Calculated properties

Q: What does r²SCAN+D3(BJ) give for CrI2 in P2_1 (+1.5% biaxial strain in the (010) plane)?
A: The mean atomic volume is 34.0 Å3/atom.
Experiment gives unstrained CrI2 (Cmc21) a volume of 33.43 Å³/atom (diffraction).

Q: What does PBE give for TiTaGe4 in F222 (+0.5% biaxial strain in the (100) plane)?
A: The longest Ta–neighbour distance in the first coordination sphere is 2.923 Å and the lattice strain perpendicular to the (100) planes is -0.287 %.